Simulation summary

## cubic SnTi3 in No. 223
HSE06 hybrid DFT results
volume: 18 Å³ per atom

## tetragonal GaHf4P in No. 97
WC results
volume: 18 Å³ per atom

## tetragonal SbSiV in No. 129
GGA-PBEsol results
volume: 16 Å³ per atom

## WAlSe2S2 in Cmmm
r2SCAN+SOC results
volume: 21 Å³ per atom

## orthorhombic I2O4Sr in No. 68
r2SCAN+rVV10 results
volume: 19 Å³ per atom

## orthorhombic Hf2PdW in No. 65
r2SCAN meta-GGA results
volume: 18 Å³ per atom

## Rb2Ga2Br5Cl in P1
PET-OMat-S (machine-learned potential) results
volume: 40 Å³ per atom

## chalcopyrite CuInSe2
HSE06 hybrid DFT results
volume: 25 Å³ per atom
experimental value: volume 24.24 Å³/atom (diffraction)

## Ti2GeSi in Amm2
r2SCAN meta-GGA results
volume: 17 Å³ per atom

## vacancy-ordered double perovskite Cl6Rb2Sn in No. 225
PET-OMAD-S (machine-learned potential) results
volume: 29 Å³ per atom
experimental value: volume 28.94 Å³/atom (diffraction)

## orthorhombic MnTi3 in No. 71, P = 1.5 GPa
r2SCAN meta-GGA results
volume: 15 Å³ per atom

## tetragonal AgInZr2 in No. 123
GGA-PBEsol results
volume: 20 Å³ per atom